{"compound": "CrC", "space_group": "Fm-3m", "method": "GGA-PBE", "remark": "without LO-TO splitting", "top zone-centre optical mode [cm-1]": 452}
{"compound": "ordered Ge0.5Si0.5C", "space_group": "P3m1, trigonal", "system": "(0001)-plane biaxial strain: +2%", "method": "GGA-PBEsol", "remark": "without LO-TO splitting", "top zone-centre optical mode [cm-1]": 839}
{"compound": "RuNbMo2O10", "space_group": "P4mm, tetragonal", "method": "PET-OMat-S (machine-learned potential)", "remark": "without LO-TO splitting", "top zone-centre optical mode [cm-1]": 835}
{"compound": "breithauptite (NiSb)", "space_group": "P63/mmc", "system": "+2% uniaxial strain along [0001], other dimensions held", "method": "GGA-PBEsol", "remark": "without LO-TO splitting", "top zone-centre optical mode [cm-1]": 239}
{"compound": "MgCuCl4", "system": "isolated sheet", "method": "GGA-PBE", "remark": "without LO-TO splitting", "top zone-centre optical mode [cm-1]": 320}
{"compound": "ordered PbS0.5Se0.5", "space_group": "P21/m, monoclinic", "method": "MACE-MPA-0 (machine-learned potential)", "remark": "without LO-TO splitting", "top zone-centre optical mode [cm-1]": 217}
{"compound": "B2 MgAg", "space_group": "Pm-3m, cubic", "method": "GGA-PBEsol", "remark": "without LO-TO splitting", "top zone-centre optical mode [cm-1]": 209}
{"compound": "Mg2SnSe3", "space_group": "Immm, orthorhombic", "method": "MACE-MPA-0+D3(BJ) (machine-learned potential)", "remark": "without LO-TO splitting", "top zone-centre optical mode [cm-1]": 236}
{"compound": "CaNiPCl", "space_group": "I-4m2, tetragonal", "method": "MACE-MPA-0 (machine-learned potential)", "remark": "without LO-TO splitting", "top zone-centre optical mode [cm-1]": 365}
{"compound": "α-Sn", "space_group": "Fd-3m", "method": "optB88-vdW", "remark": "without LO-TO splitting", "top zone-centre optical mode [cm-1]": 170, "experimental value": "Sn (diamond cubic (alpha-Sn), Fd-3m): highest zone-centre phonon = 198 cm⁻¹ (film, 300 K, Raman spectroscopy)"}
{"compound": "rock salt rubidium chloride", "space_group": "Fm-3m, cubic", "system": "under an applied pressure of 1 GPa", "method": "GGA-PBE", "remark": "without LO-TO splitting", "top zone-centre optical mode [cm-1]": 119, "experimental value": "RbCl (Fm-3m): highest zone-centre phonon = 118 cm⁻¹ (film, far-infrared transmission)"}
{"compound": "InSn", "space_group": "P63/mmc, hexagonal", "system": "(11-20)-plane biaxial strain: -0.5%", "method": "GGA-PBEsol", "remark": "without LO-TO splitting", "top zone-centre optical mode [cm-1]": 127}
{"compound": "Cd5S2Se2Te", "space_group": "I-4m2, tetragonal", "system": "-1.5% [001] uniaxial strain", "method": "PET-OMat-S (machine-learned potential)", "remark": "without LO-TO splitting", "top zone-centre optical mode [cm-1]": 249}
{"compound": "BaCoAgIn2", "space_group": "I4mm, tetragonal", "method": "SevenNet-0 (machine-learned potential)", "remark": "without LO-TO splitting", "top zone-centre optical mode [cm-1]": 174}
{"compound": "zinc blende Si0.5Ge0.5", "space_group": "F-43m, cubic", "system": "under an applied pressure of 2 GPa", "method": "GFN1-xTB (tight binding)", "remark": "without LO-TO splitting", "top zone-centre optical mode [cm-1]": 348, "experimental value": "Si0.5Ge0.5 (diamond-type random alloy, Fd-3m): highest zone-centre phonon = 490 cm⁻¹ (film, 300 K, Raman scattering)"}
{"compound": "Ga3In3As2Sb4", "space_group": "Cm, monoclinic", "method": "PET-OMAD-S (machine-learned potential)", "remark": "without LO-TO splitting", "top zone-centre optical mode [cm-1]": 224}
{"compound": "TiWAl2", "space_group": "Cmmm, orthorhombic", "method": "EAM (force field)", "remark": "without LO-TO splitting", "top zone-centre optical mode [cm-1]": 296}
{"compound": "cubic strontium disilicide", "system": "(111)-plane biaxial strain: -4.5%", "method": "optB88-vdW", "remark": "without LO-TO splitting", "top zone-centre optical mode [cm-1]": 456}
{"compound": "hcp iridium", "space_group": "P63/mmc, hexagonal", "system": "+2% biaxial strain in (0001), no Poisson relaxation", "method": "r²SCAN", "remark": "without LO-TO splitting", "top zone-centre optical mode [cm-1]": 184}
{"compound": "ZrNi6Si6", "space_group": "P6/mmm, hexagonal", "method": "GFN1-xTB (tight binding)", "remark": "without LO-TO splitting", "top zone-centre optical mode [cm-1]": 454}
{"compound": "AgCo2Sn", "space_group": "F-43m, cubic", "method": "MACE-MPA-0 (machine-learned potential)", "remark": "without LO-TO splitting", "top zone-centre optical mode [cm-1]": 183}
{"compound": "manganese selenide", "space_group": "Fm-3m, cubic", "method": "SevenNet-0 (machine-learned potential)", "remark": "without LO-TO splitting", "top zone-centre optical mode [cm-1]": 135}
{"compound": "ordered BeSe0.25Te0.75", "space_group": "P-4m2, tetragonal", "method": "PET-OMAD-S (machine-learned potential)", "remark": "without LO-TO splitting", "top zone-centre optical mode [cm-1]": 558}
{"compound": "LiBTe2", "space_group": "R3m", "method": "GGA-PBEsol", "remark": "without LO-TO splitting", "top zone-centre optical mode [cm-1]": 597}